AgAuS (#63) by PBE => average electron effective mass 0.12 m_0
AlB2-type YB2, +0.75% uniaxial strain along [1-100] by PBEsol => a 3.290 Å, c lattice constant 3.812 Å, density 5.158 g/cc, average nearest-neighbor distance 2.155 Å, shortest bond length from B to its first coordination sphere 1.889 Å, first-shell B bond distance (max.) 1.908 Å [experiment: unstrained YB2 (AlB2 type, P6/mmm): density = 5.07 g/cm³ (calculated from lattice constants, X-ray density); unstrained YB2 (P6/mmm): a = 3.29, c = 3.835 Å (diffraction)]
SnH (#131) by PBEsol => volume per atom 15.8 Å³/atom
WGeSi2O8 (#12), +1% uniaxial strain along [010] by PET-OMat-S (machine-learned potential) => volume per atom 9.5 Å³/atom